Simulation summary

In3PAs2 [P-3m1], (10-10) surface, 13.7 Å film by HISS → theoretical band gap 0.0 eV; vs experiment: bulk In3PAs2 (alloy, F-43m): band gap 0.7 eV (0 K, transmission edge and photoluminescence)
Pd2ZrBaSb2 (10-10) surface [P-3m1], 11.8-Å-thick slab by SOGGA → work function 4.1 eV
MnP-type RhAs (100) surface, 5.6-Å-thick slab by LDA → theoretical band gap 0.0 eV; vs experiment: bulk RhAs (B31, Pnma): band gap 0 eV (a metal, no gap)
CuAgF6 [R-3], Au_Cu, site fraction 1/4 by M11 → net spin moment of the cell 2 μB, largest spin moment on one atom 1.353 μB
AlCr4AgS8 [F-43m] by PBEsol (remark: not the ground state) → theoretical gap between filled and empty levels 0.000 eV, theoretical widest gap near the Fermi level 0.279 eV
ZnCd5Se5Te [P1], Cl_Se (site 2 of 5), site fraction 1/10 by vdW-DF3-opt1 (remark: doubtful: it includes the strain energy of another functional's geometry) → substitution energy 0.4 eV
Sb6STe8, Vac_Te^0 (site 2 of 3) in a sheet, 30-atom simulation cell by LDA (remark: doubtful) → electron affinity 4.6 eV
GaSF [P3m1], freestanding sheet, 1 ML by rVV10 → mean electron effective mass 0.21 m_e
HgMgTe2 [I-42d], As_Te, site fraction 1/20 by HSE06 → theoretical widest gap near the Fermi level 1.510 eV, theoretical gap between filled and empty levels 0.000 eV
MgRuFeP2 [I-4m2], Pt substituting for Ru, 1 in 5 by HISS → density of states within about 0.4 eV of the Fermi level 0.236 states/eV per atom
Mo2TlO2Cl7 [P-1] by HSE06 → theoretical gap between filled and empty levels 2.419 eV, largest spin moment on one atom 0.893 μB
β-W, Sc_W (12-fold site), site fraction 1/32 by r²SCAN+rVV10 → substitution energy 1.6 eV